Computed values

## PdAlSn (space group R3m)
RPA@r2SCAN results
formation energy per atom: -0.30 eV atom⁻¹

## Ag3In4Sn (space group P4mm)
r²SCAN results
remark: doubtful
mean density of states in a window of roughly ±0.2 eV centred on EF: 0.328 states/eV per atom

## In2Se (space group Fmm2), at 6 GPa
TM results
mean density of states in a window of roughly ±0.2 eV centred on EF: 0.284 states/eV per atom
mean magnitude of the group velocity on the Fermi surface: 11.21 10⁵ m/s

## BaMoSe3 (space group Pm-3m)
PBEsol results
formation energy per atom: -0.86 eV atom⁻¹

## chalcopyrite silver aluminum selenide, under uniaxial strain of +0.5% in the [001] direction
PBEsol results
calculated bandgap energy: 1.08 eV
measured: unstrained AgAlSe2 (chalcopyrite, I-42d): band gap 2.55 eV

## Hf2Ge (space group I4/mcm), under uniaxial strain of +1.5% in the [110] direction
MACE-MPA-0 (machine-learned potential) results
atomic volume: 19.5 Å3/atom

## Tl2PdF3Br (space group Amm2), +6.75% shear strain between [001] and [100]
AM05 results
electron band mass: 0.94 m0

## C3H3ClN2O3 (space group P2_1/m)
rVV10 results
formation energy per atom: -0.17 eV atom⁻¹

## HgInGa4Se8 (space group P-42m), (001)-plane biaxial strain: +1%
LDA results
calculated bandgap energy: 0.00 eV

## SrB2S4 (space group R-3), +3% (0001) biaxial strain, out-of-plane dimension fixed
DSH results
calculated smallest direct gap: 4.984 eV

## Ag2SbGaTe4 (space group Fmm2)
PBEsol results
atomic volume: 31.2 Å3/atom

## ZrHfCrC (space group P-6m2)
SevenNet-l3i5 (machine-learned potential) results
atomic volume: 15.6 Å3/atom

## Na2CdBr4 (space group Cmmm), -2.25% strain along the [001] axis, no transverse cell relaxation
PBEsol results
E_onset (α = 10 μm⁻¹): 4.205 eV
reflectance at 589 nm: 11.04 %
real refractive index (589 nm): 1.995
extinction coefficient κ (λ = 589 nm): 0.000
real refractive index (193 nm): 2.458
extinction coefficient κ (λ = 193 nm): 1.249

## TaMo3Se7Te (space group P3m1)
optB88-vdW results
remark: doubtful: it includes the strain energy of another functional's geometry
formation energy per atom: -0.59 eV atom⁻¹

## Hf5In11 (space group P4mm)
MACE-MPA-0 (machine-learned potential) results
GH: 32.59 GPa
E_VRH: 86.54 GPa
C11: 111.0 GPa
C12: 74.09 GPa
C13: 65.03 GPa
C33: 123.1 GPa

## Nb3WCo2Ge3 (space group Amm2)
HISS results
calculated bandgap energy: 0.00 eV

## nickel monoaluminide (space group P2_13)
r²SCAN results
ρ_calc: 5.941 g cm⁻³
average nearest-neighbor distance ⟨dNN⟩: 2.389 Å
a-axis lattice constant: 4.575 Å
smallest separation between any nickel atom and another atom: 2.389 Å
measured: NiAl (B2, Pm-3m): density 5.9 g/cm³

## Ta2VFe3 (space group R-3m), spins parallel
r²SCAN results
total magnetic moment per atom: 0.91 μB/atom

## FeCoO4 (space group Imm2)
PBEsol results
mean density of states in a window of roughly ±0.4 eV centred on EF: 0.594 states/eV per atom
near-EF spin polarization: -8.55 %
maximum atom-resolved spin moment: 1.327 Bohr magnetons

## silver dicyanamide (space group Pnma), at a pressure of 4 GPa
HSE06 results
atomic volume: 13.1 Å3/atom
measured: AgC2N3 (Pnma) at ambient pressure: volume 14.53 Å³/atom (diffraction)

## Pd3S (space group Cmcm), (010)-plane biaxial strain: -2%
PBEsol results
mean density of states in a window of roughly ±0.2 eV centred on EF: 0.362 states/eV per atom
strain energy: 6.905 meV per atom
mean biaxial stress (tension positive): -3.746 GPa

## Pt2Al3 (space group P-3m1)
PBEsol results
a-axis lattice constant: 4.202 Å
c-axis lattice parameter: 5.187 Å
ρ_calc: 9.862 g cm⁻³
average nearest-neighbor distance ⟨dNN⟩: 2.514 Å
measured: a = 4.208, c = 5.172 Å (Ni2Al3 type); Pt2Al3 (phase not stated): density 9.862 g/cm³ (phase stable below 1794 K, X-ray)

## potassium tantalate (space group Fd-3m)
LAK results
calculated bandgap energy: 3.54 eV
measured: band gap 4.6 eV (powder)

## FeCuSi (space group Cmcm), at a pressure of 16 GPa
PBEsol results
mean density of states in a window of roughly ±0.4 eV centred on EF: 0.522 states/eV per atom
maximum atom-resolved spin moment: 1.234 Bohr magnetons